Q: What does HSE06 give for the cubic Ir1 Rh1 Sn1 Zn1 (110) surface (space group F-43m) (6.6 Å thick film)?
A: The work function is 4.7 eV.

Q: What does optB88-vdW give for the monoclinic Ir2 La5 (001) surface (space group C2/c) (10.9 Å thick film)?
A: The work function is 2.3 eV.

Task: estimate the vdW-DF2 result for a 2D form of rhombohedral Nb1 S2 (space group R3m) (2-layer).
Answer: work function 5.7 eV

Q: What does r²SCAN give for the tetragonal Au1 Pd1 Sn1 (110) surface (space group I4mm) (10.0 Å thick film)?
A: The work function is 4.6 eV.

Task: estimate the r²SCAN result for the Y2C electride (10-11) surface (12.2 Å thick film).
Answer: work function 2.9 eV
In the lab, Y2C (R-3m) shows a work function of 2.9 eV (polycrystal, photoelectron spectroscopy).

Task: estimate the HSE06 result for the (100) surface of V7Si (space group I4/mmm) (6.3 Å film).
Answer: work function 4.7 eV

Task: estimate the BLYP result for the rhombohedral Al3 Co1 Ni2 Ru2 (11-20) surface (space group R3m) (4.1 Å thick film).
Answer: work function 4.1 eV

Task: estimate the GAM result for the (100) surface of TiIrAu (space group C2/m) (13.1 Å film).
Answer: work function 4.6 eV

Q: What does PBEsol give for the orthorhombic In3 Se2 (100) surface (space group Fdd2) (12.1 Å thick film) (remark: doubtful)?
A: The work function is 4.6 eV.

Q: What does EV93 give for the (001) surface of HfTi4N4 (space group I4/m) (6.3 Å film)?
A: The work function is 2.2 eV.

Q: What does PBEsol give for a (001)-oriented film of Au2 Ni1 (roughly 13 angstroms thick)?
A: The work function is 5.0 eV.

Q: What does r²SCAN give for the tetragonal Ge2 Mg3 (100) surface (space group P43212) (5.3 Å thick film)?
A: The work function is 3.9 eV.

Q: What does rMS-RPBEl give for the tetragonal C3 Hf2 Zr1 (110) surface (space group I4/mmm) (9.3 Å thick film)?
A: The work function is 3.7 eV.

Task: estimate the PBEsol result for the (101) surface of IrO2 (space group P42/mnm) (10.3 Å film).
Answer: work function 5.3 eV

Task: estimate the PBEsol result for the B19′ TiPd (010) surface (11.3 Å thick film).
Answer: work function 4.3 eV

Q: What does HSE06 give for the (0001) surface of AuCu2Sn4 (space group R-3m) (8.9 Å film) (remark: doubtful)?
A: The work function is 4.4 eV.

Q: What does PBEsol give for the hexagonal Ga1 Mg2 (10-10) surface (space group P-62m) (18.7 Å thick film)?
A: The work function is 3.5 eV.

Task: estimate the r²SCAN result for the tetragonal Ir3 Pt1 (100) surface (space group I4/mmm) (3.8 Å thick film).
Answer: work function 5.8 eV

Task: estimate the r²SCAN result for the orthorhombic Co6 Ni1 Ti5 (001) surface (space group Immm) (11.8 Å thick film).
Answer: work function 4.5 eV

Q: What does PBEsol give for a (100)-oriented film of Al1 Ru4 Ti3 (≈9-Å-thick layer, film plane {110} in the underlying cubic frame, outermost Al exchanged for Ag)?
A: The work function is 4.7 eV.

Q: What does HSE06 give for the (100) surface of SrAg2GaSi (space group I4mm) (6.7 Å film)?
A: The work function is 3.8 eV.

Q: What does r²SCAN give for a (100)-oriented film of Ga3 Y1 Zn1 (around 8 angstroms thick, outermost gallium swapped out for tin)?
A: The work function is 4.0 eV.

Q: What does PBEsol give for the tetragonal Bi1 Ga1 Sn2 (110) surface (space group I-42d) (9.1 Å thick film)?
A: The work function is 4.2 eV.

Task: estimate the HSE06 result for the tetragonal Sc4 Sr1 Zn5 (110) surface (space group P4/mmm) (9.6 Å thick film).
Answer: work function 3.5 eV